DFT results

Calculations on γ′-trinickel aluminide with DFT-PBE yield an a-axis lattice constant of 3.568 Å. In experiments on Ni3Al (Pm-3m), a = 3.577 Å (L1_2, powder, 298 K, annealed, X-ray diffraction).
Calculations on CeCoIn5 in #123 with rVV10 yield a spin moment of cerium of 0.73 μ_B and a spin moment of cobalt of 0.13 μ_B.
Calculations on Ba2B10O17 in #2 with DFT-HSE06 (remark: it relaxed far from the starting structure) yield a calculated electronic band gap of 7.54 eV.
Calculations on Pd3P2S8 in P-3m1 with SCAN yield a formation energy of -0.41 eV atom⁻¹.
With r2SCANh, we obtain for BaGa2Ge2O8 in P21/c a calculated E_g^dir of 5.09 eV.
With DFT-PBE, we obtain for cesium bismuth bromide perovskite a volume per atom of 42.2 Å3/atom. Experimentally, it has a volume of 38.79 Å³/atom (diffraction).
With RPBE, we obtain for cubic Laves phase LaRu2 an a-axis lattice constant of 7.767 Å. Experiment gives it a = 7.702 Å (experimental value quoted from Compton and Matthias).
With DFT-r2SCAN, we obtain for K2Mo3O10 in C2/c an energy required to separate the solid into free neutral atoms of 5.34 eV atom⁻¹.
Calculations on B1 barium sulfide with revTPSS yield an elastic stiffness coefficient c33 of 97.2 GPa, an elastic stiffness coefficient c44 of 18.0 GPa and an elastic stiffness coefficient c66 of 18.0 GPa.
With DFT-r2SCAN, we obtain for rock-salt rubidium fluoride in #225 a highest Γ phonon frequency (with NAC) of 271 cm⁻¹ and a ν_LO(Γ) of 271 cm⁻¹. In experiments on it, the zone-centre LO phonon is 286 cm⁻¹ (infrared reflectivity oscillator fit).
With r2SCAN+D3, we obtain for B20 manganese monosilicide in #198 a spin moment of manganese of 2.16 μ_B. Experiment gives MnSi (P213) an ordered moment of 0.4 μB (B20, for Mn, approximate, low-temperature helical phase).
Calculations on CASN in #9 with DFT-HSE06 yield an a-axis lattice constant of 9.842 Å, a b of 5.644 Å and a c-axis lattice parameter of 5.029 Å.